First-principles data

SevenNet-0 (machine-learned potential) run on Hf2ZrBaO7 (space group C2) finished: volume per atom = 14 Å³ per atom
PET-MAD-S 1.6 (machine-learned potential) run on Ti4Zr2GeAs2 (space group Amm2), (001) in-plane biaxial strain of +3% finished: volume per atom = 18 Å³ per atom
MACE-MPA-0 (machine-learned potential) run on rhombohedral BiAlO3 (space group R3c), +1% biaxial strain in the (10-10) plane finished: volume per atom = 12 Å³ per atom
PET-OMAD-S (machine-learned potential) run on LiCu2Sc3 (space group P4/mmm) finished: volume per atom = 18 Å³ per atom
SevenNet-0 (machine-learned potential) run on AlNiPdHf (space group P-3m1) finished: volume per atom = 16 Å³ per atom
MACE-MPA-0 (machine-learned potential) run on ZnAgCsSe2 (space group Cmme) finished: volume per atom = 31 Å³ per atom
PET-OMAD-S (machine-learned potential) run on PbTiSe (space group P4/nmm) finished: volume per atom = 21 Å³ per atom
SevenNet-0+D3(BJ) (machine-learned potential) run on CoZnKH6 (space group P312) (remark: doubtful) finished: volume per atom = 10 Å³ per atom
MACE-MPA-0 (machine-learned potential) run on PdCoO3 (space group R3c), R3 configuration, 100% heteroatomic pairs finished: volume per atom = 11 Å³ per atom
rSCAN run on Cu2KRbC4 (space group P-4m2), under an applied pressure of 6 GPa finished: volume per atom = 19 Å³ per atom
HSE06+D3 run on C4H8N3O4P (space group P1), under an applied pressure of 4.5 GPa finished: volume per atom = 8 Å³ per atom; vs lab value: C4H8N3O4P (P1) at ambient pressure: volume = 9.61 Å³/atom (293 K, diffraction)
PET-MAD-S 1.6 (machine-learned potential) run on Cd2ZnBe2SSe4 (space group Cm), P1 configuration, 50% heteroatomic pairs finished: volume per atom = 22 Å³ per atom
DFT-PBEsol run on Sb7O5F11 (space group C2), under an applied pressure of 7.5 GPa finished: volume per atom = 13 Å³ per atom
r2SCAN+rVV10 run on FeGe2F6 (space group P-1), (001) in-plane biaxial strain of -3% finished: volume per atom = 15 Å³ per atom
r2SCAN+rVV10 run on C24H15F6O8PS8 (space group P-1) finished: volume per atom = 11 Å³ per atom
DFT-PBEsol run on Pt6TiCd (space group P4/mmm) finished: volume per atom = 15 Å³ per atom